Within PET-OMAD-S (machine-learned potential), Y$_6$InC$_2$Pb (P4/mmm) is found to have a V/N of 23.0 Å3/atom. Within PBE, Co3Ni3Cd2C2 (P4mm) is found to have an E$_f$ of 0.04 eV atom⁻¹. Within LDA, In$_3$P$_2$Sb (I$\bar{4}$m2) is found to have a lowest zone-centre optic mode frequency (negative when imaginary) of 42.68 1/cm. Within PBE+D3(BJ), W$_3$NbS$_4$Te$_4$ (Pm) (-1.2% biaxial strain parallel to (010)) is found to have a V/N of 21.2 Å3/atom. PbCaZrHfO$_6$ (F$\bar{4}$3m) was studied in SevenNet-0 (machine-learned potential), where its lowest zone-centre optic mode frequency (negative when imaginary) equals -199.8 1/cm. Within HSE06@PBE, Pb$_2$SnO$_3$ (P2$_1$/m) (-2.4% [100] uniaxial strain) is found to have a theoretical min. direct gap of 2.639 eV. Within PBEsol, B-Ta$_2$O$_5$ (+2.25% biaxial strain parallel to (010)) (remark: doubtful) is found to have a conduction-band effective mass of 2.05 m_0. Within HSE06@PBE, Ge3Si3N8 (R3) (-2.4% biaxial strain in the (0001) plane) is found to have a theoretical E$_g$ of 4.59 eV. TaMoPt2 (Pmm2) was studied in LDA, where its theoretical E$_g$ equals 0.00 eV. Within PBE, FeCrSi$_2$ (P2$_1$) (+3% [100] uniaxial strain) is found to have a net spin moment of 0.31 Bohr magnetons per atom. Within EAM (force field), AgCuAl6 (P4/mmm) is found to have a VRH shear modulus G of 35.05 GPa, a Young's modulus (Voigt–Reuss–Hill average) of 94.49 GPa, a stiffness matrix element C11 of 151.9 GPa, a stiffness matrix element C12 of 69.91 GPa, a stiffness matrix element C13 of 86.94 GPa and a stiffness matrix element C33 of 140.8 GPa. Within PBEsol, Hf$_2$AuAl$_3$ (R$\bar{3}$m) (+2.4% equibiaxial strain in (11$\bar{2}$0), other strain components zero) is found to have a theoretical E$_g$ of 0.00 eV. Li$_2$HCl (R$\bar{3}$m) was studied in PBE, where its V/N equals 13.3 Å3/atom. WCrN (P4/nmm) (+2% [110] uniaxial strain) was studied in PET-OMat-S (machine-learned potential), where its V/N equals 10.9 Å3/atom. LiRhAl2 (Fm-3m) was studied in PBEsol, where its V/N equals 13.5 Å3/atom. When it is measured, the volume is 13.35 Å³/atom (diffraction). Within SevenNet-0 (machine-learned potential), AgAl (P$\bar{6}$m2) (+2.4% [0001] uniaxial strain) is found to have a lowest zone-centre optic mode frequency (negative when imaginary) of 99.87 1/cm.